{"compound": "MgTiH₄", "space_group": "R3̄m", "method": "r²SCAN", "formation energy from the elements [eV atom⁻¹]": -0.37}
{"compound": "NaSr₄B₃N₆", "space_group": "Im3̄m", "method": "r²SCAN", "formation energy from the elements [eV atom⁻¹]": -1.26}
{"compound": "BaIr3ZnAl4", "space_group": "Cmcm", "method": "PBEsol", "D_calc [g/cm3]": 8.95, "electronic density of states at the Fermi level N(E_F) [per eV per atom]": 0.35}
{"compound": "RhPd2PtZn4", "space_group": "I4/mmm", "method": "r²SCAN", "bulk modulus B [GPa]": 180}
{"compound": "K2Sr8O9", "space_group": "R-3m", "method": "r²SCAN", "net magnetic moment μ [μB/atom]": 0.00}
{"compound": "Cu₂TiO₃", "space_group": "Cm", "method": "HSE06", "net magnetic moment μ [μB/atom]": 0.00}
{"compound": "Na₃NiSbO₅", "space_group": "C2/m", "method": "the learned potential PET-OMATPES, at its own relaxed structure and not DFT's", "V_0 (MLIP-relaxed structure) [Å^3/atom]": 11.38, "E_f (MLIP energies, MLIP-relaxed geometries) [eV atom⁻¹]": -1.656, "formation energy with respect to competing phases, with relaxations and energies from the same ML interatomic potential [meV atom⁻¹]": 83}
{"compound": "YAuO₂", "space_group": "P6₃/mmc", "method": "HSE06", "calculated bandgap [eV]": 3.64}
{"compound": "wurtzite AlSb", "space_group": "P6₃mc", "method": "PBE", "formation energy from the elements [eV atom⁻¹]": -0.17, "measured": "AlSb (F-43m): formation enthalpy -50.2 kJ/mol"}
{"compound": "Na₂CaSe₂", "space_group": "Pbcn", "method": "r²SCAN", "D_calc [g/cm3]": 2.83, "cohesive energy of the solid [eV atom⁻¹]": 3.41}
{"compound": "MgSiTe3", "space_group": "C2/m", "method": "r2SCAN+rVV10", "formation energy from the elements [eV atom⁻¹]": -0.39}
{"compound": "Sr₂LaTa₃O₁₁", "space_group": "Immm", "method": "PET-MAD corrected by r2SCAN, by classical dynamics at 300 K", "linear thermal expansivity at room temperature by molecular dynamics using an interatomic potential corrected by density functional theory [×10⁻⁶ K⁻¹]": 9.5}
{"compound": "Li3YScSi3", "space_group": "P4/nmm", "method": "PBE", "net magnetic moment μ [μB/atom]": 0.00}
{"compound": "Mg3I2Cl4", "space_group": "Cmce", "method": "r2SCAN+rVV10", "formation energy from the elements [eV atom⁻¹]": -1.87}
{"compound": "CrAu2", "space_group": "P6/mmm", "method": "PBE", "volume per atom [Å^3/atom]": 17.4}
{"compound": "YHf3N4", "space_group": "P63/mmc", "system": "ion: Cu, by: interstitial, directions: 3", "method": "a learned potential (on structures that it relaxed and DFT didn't)", "MLFF-predicted migration energy E_m for 3D diffusion of Cu_i [eV]": 1.56}
{"compound": "Ag₄P₂O₇", "space_group": "P1", "method": "r²SCAN", "formation energy from the elements [eV atom⁻¹]": -1.40, "measured": "Ag4P2O7 (phase not stated): formation enthalpy -1896.3 kJ/mol"}
{"compound": "ZnMoO₄", "space_group": "F4̄3m", "method": "r²SCAN", "calculated bandgap [eV]": 4.88, "measured": "ZnMoO4 (P2/c): optical gap 3.17 eV (at an unstated temperature, by optical absorption, on a powder of microcrystals)"}
{"compound": "HgSi₂O₅", "space_group": "P1", "method": "r2SCANh", "net magnetic moment μ [μB/atom]": 0.00}
{"compound": "Cs₃Co₂Fe₂O₈", "space_group": "P1", "method": "r2SCAN+U", "volume per atom [Å^3/atom]": 19.1}
{"compound": "CoSi₂O₅", "space_group": "Cccm", "method": "r2SCAN+U", "D_calc [g/cm3]": 2.77}
{"compound": "PbZrS₃", "space_group": "Pnma", "method": "PBE", "volume per atom [Å^3/atom]": 25.2, "measured": "volume 23.63 Å³/atom (diffraction)"}
{"compound": "LaHfSbO6", "space_group": "P312", "method": "PBE", "calculated minimum direct band gap [eV]": 3.35}
{"compound": "Fe2Co4BeB2", "space_group": "I4/mcm", "method": "r²SCAN", "D_calc [g/cm3]": 7.68, "cohesive energy of the solid [eV atom⁻¹]": 5.13, "electronic density of states at the Fermi level N(E_F) [per eV per atom]": 0.51}
{"compound": "Li3SrOsN3", "space_group": "R-3", "method": "r²SCAN", "D_calc [g/cm3]": 5.81, "energy relative to competing phases [meV atom⁻¹]": 20, "cohesive energy of the solid [eV atom⁻¹]": 4.17}
{"compound": "SiF₄", "space_group": "I4̄3m", "method": "diffusion Monte Carlo on cohesion (with LDA's fixed nodes, against r2SCAN+rVV10)", "change in cohesive energy on going from DFT to diffusion QMC [eV atom⁻¹]": 0.06}
{"compound": "Ta2O2Cl5", "space_group": "C2/m", "method": "r2SCAN+rVV10", "formation energy from the elements [eV atom⁻¹]": -2.12}
{"compound": "IrSe2Br", "space_group": "Pca21", "method": "r2SCAN+D4", "calculated minimum direct band gap [eV]": 1.33}
{"compound": "CuMg₂CrSe₄", "space_group": "Cmmm", "method": "r2SCAN+rVV10", "net magnetic moment μ [μB/atom]": 0.00}
{"compound": "BaCuZnAs₂", "space_group": "P4/nmm", "method": "r²SCAN", "bulk modulus B [GPa]": 58}
{"compound": "AgSbBr₆", "space_group": "R3̄", "method": "HSEsol", "calculated minimum direct band gap [eV]": 1.39, "calculated fundamental gap including spin–orbit effects [eV]": 1.24, "D_calc [g/cm3]": 4.99, "energy relative to competing phases [meV atom⁻¹]": 31}
{"compound": "CrOsB₈", "space_group": "P2₁2₁2", "method": "PBE", "volume per atom [Å^3/atom]": 7.9}